First-principles data

Task: estimate the HSE06 result for Co5Ta4Sb5 (#82).
Answer: theoretical Eg 1.52 eV

Task: estimate the r²SCAN result for barium disulfide (#15).
Answer: rigidity modulus 14 GPa and modulus of elasticity 38 GPa

Q: What does r²SCAN give for Pd3Ba2 (#64)?
A: The ΔEf is -0.63 eV atom⁻¹.

Q: What does HSE06 give for C2N2Se (#64)?
A: The theoretical smallest direct band-gap energy Eg,dir is 4.84 eV and the bandgap calculated with spin–orbit coupling (SOC) is 4.84 eV.

Q: What does r²SCAN give for Th3Te (P4/nmm)?
A: The ΔEf is -0.51 eV atom⁻¹.

Q: What does r2SCAN+rVV10 give for CsCdAs (P4/nmm) (elements: metals)?
A: The lowest antisite pair formation energy is 3.54 eV.

Q: What does r²SCAN give for Hf2ScLiS6 (#162)?
A: The B0 is 36 GPa.

Task: estimate the HSE06 with spin-orbit coupling where it matters, averaged at 300 K, over all directions result for AlInMgP2Se (#7) (carriers: holes).
Answer: direction-averaged hole mass from HSE06 0.53 m_e

Task: estimate the r²SCAN result for FeTcTi2 (#123).
Answer: ΔEf -0.36 eV atom⁻¹

Q: What does r²SCAN give for the (310) face of neodymium aluminum oxide (#140)?
A: The surface energy γ is 1.75 J m⁻².

Q: What does r²SCAN give for the (11-2) surface of Ni21B20 (C2/m) (no spin)?
A: The surface energy γ is 1.59 J m⁻².

Task: estimate the r²SCAN result for the (111) surface of MgGaAl2 (P4/mmm).
Answer: surface energy γ 0.72 J m⁻²

Q: What does r²SCAN give for Au3Nd3Sb4 (#220)?
A: The V/N is 25.6 Å³/atom.

Q: What does r²SCAN give for Ta3Hf2Ba4CsO16 (#123)?
A: The V/N is 15.3 Å³/atom.

Q: What does r²SCAN give for Sr4IrO6 (R-3c)?
A: The ΔEf is -2.50 eV atom⁻¹.

Q: What does HSE06 give for Rh4In3Li2NaF24 (#148)?
A: The theoretical smallest direct band-gap energy Eg,dir is 3.53 eV.

Q: What does HSE06 give for Lu3V7WSiO24 (P1)?
A: The V/N is 11.4 Å³/atom.

Task: estimate the r²SCAN result for Ba2HgWO6 (I4/m).
Answer: volumetric mass density 8.32 g/cm^3, formation energy with respect to competing phases 39 meV/atom and crystal binding energy relative to isolated atoms 5.36 eV atom⁻¹

Task: estimate the r²SCAN result for the (101) face of NiHf (#62) (spin-restricted).
Answer: surface energy γ 2.00 J m⁻²

Task: estimate the HSE06 result for NaLa23V7O44(PO4) (P1).
Answer: V/N 15.9 Å³/atom

Task: estimate the r²SCAN result for TiCuSi (P-62m).
Answer: rigidity modulus 100 GPa and modulus of elasticity 245 GPa

Task: estimate the r2SCAN+rVV10 result for a neutral In vacancy in NaInSe2 (R-3m) (In-rich).
Answer: E_form 5.00 eV

Q: What does r²SCAN give for a neutral N-site vacancy in HfZnN2 (#156)?
A: The net moment change per monovacancy (ΔM_vac) is 0.00 Bohr magnetons.

Task: estimate the a Pourbaix diagram (r2SCAN, with tabulated energies of ions and oxides) result for Ga8Hg14CuAg8GdS32 (#81) (pH: 7).
Answer: Gibbs free energy relative to the stable Pourbaix phases at 1.23 V and pH 7 3.75 eV atom⁻¹, atomic fraction lost to dissolution or gas evolution at pH 7 and 1.23 V (excluding O and H) 86 % and PBR based on oxygen-containing solid products (pH 7, 1.23 V) 0.2

Q: What does r²SCAN give for Zr3C2Te (#194)?
A: The rigidity modulus is 111 GPa and the modulus of elasticity is 271 GPa.

Task: estimate the HSE06 result for CaC2-type barium dioxide.
Answer: theoretical smallest direct band-gap energy Eg,dir 3.72 eV, bandgap calculated with spin–orbit coupling (SOC) 3.71 eV, volumetric mass density 5.66 g/cm^3 and formation energy with respect to competing phases -205 meV/atom
In experiments on it, the density is 5.43 g/cm³ (tetragonal).

Q: What does r2SCAN+rVV10 give for ZrGa2La2SrN6 (#9)?
A: The net spin moment is 0.00 Bohr magnetons per atom.

Q: What does r²SCAN give for MnFe5Co6 (Immm)?
A: The V/N is 11.5 Å³/atom.

Q: What does r2SCAN+rVV10 give for bismuth orthoarsenate (#141)?
A: The V/N is 14.1 Å³/atom.
As measured, BiAsO4 (P21/c) has a volume of 13.35 Å³/atom (diffraction).

Task: estimate the r²SCAN result for the (10-11) face of OsHf2C (#166).
Answer: surface energy γ 2.10 J m⁻²

Task: estimate the r2SCAN+rVV10 result for TcHg10CaTe4S8 (#1).
Answer: volumetric mass density 7.27 g/cm^3, formation energy with respect to competing phases 185 meV/atom and crystal binding energy relative to isolated atoms 2.39 eV atom⁻¹

Q: What does HSE06 give for PrErO3 (Pnma) (remark: 4f levels left out)?
A: The theoretical Eg is 6.31 eV.